First-principles data

| Formula | Symmetry | Case | Theory | Remark | Result | experiment |
|---|---|---|---|---|---|---|
| Sc₃As₂S | Immm | -3% biaxial strain parallel to (100) | DFT (r2SCAN) | doubtful: the average over energy may be far from the value at the Fermi level itself, and can even change the other way | near-Fermi-level density of states (DOS, window half-width ≈ 0.2 eV) 0.284 states/eV per atom | - |
| K₂MgH₃F | Immm | -1% biaxial strain parallel to (001) | DFT (r2SCAN) | - | static εr 6.7 | - |
| Mn₂FeSn | F4̄3m | - | hybrid DFT (HSE06) | - | volume 17.1 Å³/atom | - |
| Hf₂Ga | I4/mmm | using the Ti₂Ga cell parameters | DFT (PBEsol) | - | near-Fermi-level density of states (DOS, window half-width ≈ 0.2 eV) 0.717 states/eV per atom; mean carrier speed at the Fermi energy 4.285 10⁵ m/s; Drude plasma energy ħω_p averaged over directions 5.174 eV; bare in-plane plasma frequency ωp,ab 5.756 eV; free-carrier plasma energy in the c direction 3.751 eV; orientationally averaged ρλ figure of merit 9.412 10⁻¹⁶ Ω m² | - |
| Ga5N2As3 | R3m | - | PET-MAD-S 1.6 (machine-learned potential) | - | E_f -0.20 eV/atom | - |
| ordered Mg₀.₅Zn₀.₅O | P3m1 | - | DFT (PBEsol) | - | lowest zone-center optical phonon frequency (negative if imaginary) 130.8 cm-1; average lattice thermal conductivity at room temperature 41.42 W/m-K; 300 K lattice thermal conductivity (LTC) transverse to the c axis 46.11 W/m-K; κL,c(300 K) 32.02 W/m-K; κl,avg (300 K, no isotope scattering) 45.10 W/m-K | - |
| Ta2V2WFe | P4mm | - | PBEsol+SOC | - | near-Fermi-level density of states (DOS, window half-width ≈ 0.2 eV) 0.732 states/eV per atom; largest atomic spin magnetic moment 0.972 μB; maximum absolute local orbital moment 0.037 μB | - |
| Mn7Ir | I4/mmm | - | PBEsol+DMFT | - | largest lasting magnetic moment of any d shell in the paramagnetic regime 3.511 μB; highest instantaneous on-site magnetic moment of the d electrons 3.685 μB | - |
| KGaSe₂ | C2/c | +1.6% biaxial strain parallel to (001) | DFT (r2SCAN) | - | longest center-to-vertex distance in the K coordination polyhedron 3.592 Å; ε⊥ (normal to the (001) plane) -0.527 % | - |
| Ti₂GaN | R3m | - | DFT (PBEsol) | - | electron-phonon resistivity at 300 K 22.2 μΩ·cm | - |
| alpha-Zn₂V₂O₇ | - | -0.5% axial strain in the [001] direction | hybrid DFT (HSE06) | - | calculated band gap 4.27 eV | - |
| Li₂PbS₃ | Imm2 | - | DFT (PBEsol) | - | θD^el 197.6 K | - |
| L12 Ni₃Sn | - | - | PET-OMat-S (machine-learned potential) | - | volume 12.9 Å³/atom | volume 13.03 Å³/atom (diffraction) |
| MoAu₅ | Cmmm | - | MACE-MPA-0 (machine-learned potential) | not the ground state; without LO-TO splitting | highest optical phonon frequency at Γ 143 cm-1 | - |
| TaMn₂Ga | P4/mmm | - | MS0 | doubtful: it relaxed to a cell whose proportions differ from the given one's by over 8% | near-Fermi-level density of states (DOS, window half-width ≈ 0.4 eV) 0.396 states/eV per atom; spin polarization near EF -71.27 %; largest atomic spin magnetic moment 1.071 μB | - |
| K₂MgH₄ | I4/mmm | - | DFT (PBEsol) | without LO-TO splitting | highest optical phonon frequency at Γ 1195 cm-1 | - |
| ScGaAlN₃ | I4mm | - | WC | - | calculated direct gap Eg,dir 0.738 eV | - |
| Cu2HgSnSe2STe | Cm | - | hybrid DFT (HSE06) | - | E_f -0.36 eV/atom | - |
| ordered AlP₀.₂₅As₀.₇₅ | Amm2 | - | DFT (r2SCAN) | - | directional harmonic mean hole mass ⟨1/mh*⟩⁻¹ 0.287 m0 | - |
| KBr₂ | C2/m | +1.5% biaxial strain parallel to (100) | DFT (PBEsol) | - | lowest zone-center optical phonon frequency (negative if imaginary) 27.72 cm-1 | - |
| In₂GaAlP₄ | I4̄ | - | DFT (PBEsol) | - | static εr 12.8 | - |
| NaAg₄Br₅ | I4/mmm | - | DFT (r2SCAN) | without LO-TO splitting | highest optical phonon frequency at Γ 168 cm-1 | - |
| InPS₃Se | P1 | -3% axial strain in the [001] direction | GW (G₀W₀@HSE06) | - | calculated band gap 3.71 eV | - |
| LiAu₂Si | Fm3̄m | - | DFT (PBEsol) | without LO-TO splitting | highest optical phonon frequency at Γ 365 cm-1 | - |
| InBr | Cmcm | - | rev-vdW-DF2 | - | volume 32.2 Å³/atom | volume 32.67 Å³/atom (diffraction) |
| La₃LuO₆ | P3m1 | +3.6% axial strain in the [0001] direction | DFT (LDA) | - | volume 15.0 Å³/atom | - |
| Au₃Cu₅ | Cmmm | P = 9 GPa | rev-vdW-DF2 | - | calculated band gap 0.00 eV | - |
| CdSiN₂ | I4̄2d | -1.5% biaxial strain parallel to (001) | PBE0 | - | calculated direct gap Eg,dir 4.408 eV | - |
| Sc4AuCu3 | P4/mmm | on the lattice of Sc4AuZn3 | DFT (r2SCAN) | - | near-Fermi-level density of states (DOS, window half-width ≈ 0.2 eV) 0.668 states/eV per atom | - |
| KClF₆ | R3̄ | - | DFT (PBEsol) | - | direction-averaged optical dielectric constant 2.446; orientationally averaged refractive index in the long-wavelength limit 1.564; linear birefringence (e-ray index minus o-ray index) 0.040 | - |
| V6WSi | Pm-3 | - | DFT (r2SCAN) | - | ρ 7.978 g/cm³; average distance from each atom to its closest neighbor 2.440 Å; a 4.758 Å; mean Si-site bond distance (CN = 12) 2.657 Å | - |
| MnPb2 | I4/mcm | +1.5% shear strain between [110] and [001] | MACE-MPA-0 (machine-learned potential) | without LO-TO splitting | highest optical phonon frequency at Γ 111 cm-1 | - |